PBE+D3(BJ) run on Mo3LiTe6 (P-3m1, No. 164) finished: mean atomic volume = 22.8 A^3/atom
PET-OMAD-S (machine-learned potential) run on W2MoO9 (Cmmm), +1.6% biaxial strain in the (001) plane finished: mean atomic volume = 15.5 A^3/atom
GGA-PBEsol run on NiCu3 (Cmmm) finished: mean atomic volume = 11.0 A^3/atom
r²SCAN run on α-GeTe (R3m) finished: mean atomic volume = 28.0 A^3/atom [measured: GeTe (Fm-3m): volume 26.81 Å³/atom (diffraction)]